Calculated properties

rhombohedral Mg₃N₂ (magnesium nitride) (space group R-3c, rhombohedral), external pressure of 16 GPa by r²SCAN => relative volume change -9.951 %
K2Li2ZrSe4 (space group C2/m) by HSE06 => computed minimum direct band gap 1.738 eV
monoclinic PtS₂O₈ (space group C2/m, monoclinic) by SCAN+rVV10 (remark: doubtful: it relaxed to a cell whose proportions differ from the given one's by over 8%) => ΔHf -1.2 eV atom⁻¹
tetragonal intermetallic WRu₂Ni (space group I4/mmm, tetragonal) by r²SCAN (remark: without LO-TO splitting) => highest Γ-point phonon frequency 217 cm-1
rhombohedral PbGe₈C (space group R3m, rhombohedral) by PET-OMAD-S (machine-learned potential) (remark: without LO-TO splitting) => highest Γ-point phonon frequency 602 cm-1
A15 V3Sn (space group Pm-3n), -1% uniaxial strain along [110] by PET-MAD-S 1.6 (machine-learned potential) => lowest zone-centre optic mode frequency (negative when imaginary) 77.96 cm-1
trigonal Ca₂SCl₂ (space group P-3m1, trigonal) by vdW-DF3-opt2 => ΔHf -2.5 eV atom⁻¹
triclinic SnSr₄Si₂GeO₁₂ (space group P1, triclinic) by r²SCAN => total (electronic + ionic) dielectric constant 10
monoclinic MgCu₂SiS₄ (space group Pc, monoclinic) by PBEsol => Debye temperature (elastic) 367.4 K
hexagonal PdCu₆Ge (palladium copper germanide) (space group P-6m2, hexagonal) by PBEsol => ΔHf -0.1 eV atom⁻¹
SrSiO3 (space group Pm-3m), at 5 GPa by r2SCAN+D4 => atomic volume 10 Å³/atom; vs observed: SrSiO3 (C2/c) at ambient pressure: volume 14.87 Å³/atom (293 K, diffraction)
monoclinic SnGeMnTe₄ (space group Cm, monoclinic) by MACE-MPA-0 (machine-learned potential) => ΔHf -0.2 eV atom⁻¹